DFT results

Q: What does r2SCAN+D3(BJ)-ATM give for MgBiS2Br [C2/m]?
A: The calculated band gap is 2.64 eV.

Task: estimate the GW (G0W0 from r2SCAN) result for tetragonal AlP [P4<sub>2</sub>/mnm, no. 136].
Answer: calculated band gap 2.81 eV
In the lab, AlP (zincblende, F-43m) shows a band gap of 2.45 eV (298 K, indirect).

Task: estimate the PBEsol+SOC result for monoclinic Co<sub>2</sub>AgAl<sub>2</sub> [Cm, no. 8].
Answer: calculated band gap 0.00 eV

Task: estimate the HISS result for In3GaSe3S [Cm] (+1.5% uniaxial strain along [001], other dimensions held).
Answer: calculated band gap 1.59 eV

Q: What does HSE06 give for SrNbO2 [C2/m] (on the lattice of SrVO2) (remark: doubtful: a missing or small moment may come from starting with too little spin, or none)?
A: The calculated band gap is 0.00 eV.

Q: What does HSE06 give for rhombohedral LuNaSSe [R-3m, no. 166]?
A: The calculated band gap is 3.34 eV.

Q: What does PBE0 give for cubic LiScC [F-43m, no. 216] (uniaxially strained by -2% along [111])?
A: The calculated band gap is 2.31 eV.

Task: estimate the HSE06 result for cubic BaZrO3 [Pm-3m].
Answer: calculated band gap 4.69 eV
Measurements on BaZrO3 (Pm-3m) find a band gap of 5.0 eV (perovskite, powder, optical spectroscopy).

Q: What does AM05 give for tetragonal ScSbO<sub>4</sub> [I4<sub>1</sub>/a, no. 88]?
A: The calculated band gap is 2.71 eV.

Task: estimate the HSE06 result for Ta<sub>2</sub>AlC MAX phase (biaxially strained by +1.2% in the (10-10) plane).
Answer: calculated band gap 0.00 eV
Experiment gives unstrained Ta2AlC (211 MAX phase, P63/mmc) a band gap of 0 eV (a metal, no gap).

Q: What does HSE06 give for tetragonal SrCa<sub>2</sub>LiN [P4/mmm, no. 123]?
A: The calculated band gap is 0.00 eV.

Task: estimate the HSE06 result for tetragonal Ni<sub>5</sub>SiAs [P4/mmm, no. 123] (uniaxially strained by -0.5% along [001]).
Answer: calculated band gap 0.00 eV